Calculated properties

Cd1 Cu3 O6 Zn2 [P3m1, #156] by DFT (PBEsol) -> net magnetic moment μ 0.00 μ_B/atom
La4N2S3 [C2/c], -1.5% uniaxial strain along [010] by r2SCAN+D3(BJ)-ATM -> average high-frequency dielectric constant 6.327, n_avg (long-wavelength limit, mean over directions) 2.515
O4 Sc1 V1 [P2/c, #13] by HSE12s -> calculated direct band gap 3.922 eV [experiment: O4 Sc1 V1 (I41/amd): optical gap = 3.49 eV (77 K, lowest band of the luminescence excitation spectrum)]
Sn2PtS4Se2 [C2/m] by PET-OMat-S+D3(BJ) (machine-learned potential) (remark: without LO-TO splitting) -> highest phonon wavenumber at q = 0 (without LO–TO splitting) 328 1/cm
Ge5 S5 Sn1 Te1 [P3m1, #156], ε_biax = -3.6% in the (0001) plane by rMS-RPBEl -> calculated E_gap 0.00 eV
hexagonal Sb2Te [P-3m1], +3% biaxial strain in the (0001) plane, other dimensions held by r2SCAN+D3(BJ) -> mean nearest-neighbor separation 3.021 Å, smallest first-neighbour distance of tellurium 3.041 Å, longest Te bond length in the first coordination shell 3.209 Å
KRbAuBr3I [Pm] by DFT (PBEsol) -> lowest zone-center optical phonon frequency (negative if imaginary) 41.04 1/cm
Ga3 Li2 Ru1 [R-3m, #166] by DFT (PBEsol) -> density of states within about 0.4 eV of the Fermi energy 0.332 states/eV per atom, maximum zone-centre phonon frequency ω_max of the modelled cell 355.3 1/cm
Cl4 Cs1 K3 [Cmmm, #65] by HLE16 -> average high-frequency dielectric constant 1.973, n_avg (long-wavelength limit, mean over directions) 1.405
Nb1 Pt4 W3 [I4/mmm, #139] by optPBE-vdW -> cell volume per atom 15.9 Å3/atom
Pt2 Rb1 Se3 [R-3m, #166] by DFT (LDA) -> cell volume per atom 25.4 Å3/atom
Se1 Te1 Zr2 [Imma, #74] by DFT (LDA) -> density of states within about 0.4 eV of the Fermi energy 0.573 states/eV per atom, ΔE_mix vs. P4/nmm ZrTe and P4/nmm ZrSe 32.98 meV per atom